Benchmark for RbF (Fm-3m)

Static dielectric constant
- calculated, DFT-LDA: 6.062
- measured: 6.5 (NaCl structure, 300 K)

Shear modulus
- calculated, SCAN: 14.66 GPa
- calculated, PBE+D4: 13.71 GPa
- calculated, MACE-MPA-0+D3(BJ) (machine-learned potential): 13.52 GPa
- calculated, DFT-LDA: 16.57 GPa
- measured: 12.84 GPa (rock salt, 295 K, Hill average of single-crystal constants, ultrasonic pulse)

Band gap
- calculated, HSE: 8.06 eV
- calculated, LAK: 6.58 eV
- calculated, SCAN: 6.34 eV
- calculated, HSE06@PBE: 8.09 eV
- calculated, PBE+D3(BJ): 5.65 eV
- calculated, PBE+D4: 5.58 eV
- calculated, DFT-LDA: 5.66 eV
- calculated, GGA-PBEsol: 5.92 eV
- calculated, GGA-PBE: 6.09 eV
- calculated, rSCAN: 6.61 eV
- calculated, GW (G0W0@PBE): 9.26 eV
- calculated, RPBE: 6.41 eV
- measured: 10.4 eV
- measured: 10.0 eV (approximate value)
- measured: 10.3 eV
- measured: 10.35 eV (NaCl structure)